DFT results

compound; method; volume [Å³/atom]; lab value
orthorhombic distrontium silicide; PET-MAD-S 1.6 (machine-learned potential); 33.4; volume = 33.35 Å³/atom (diffraction)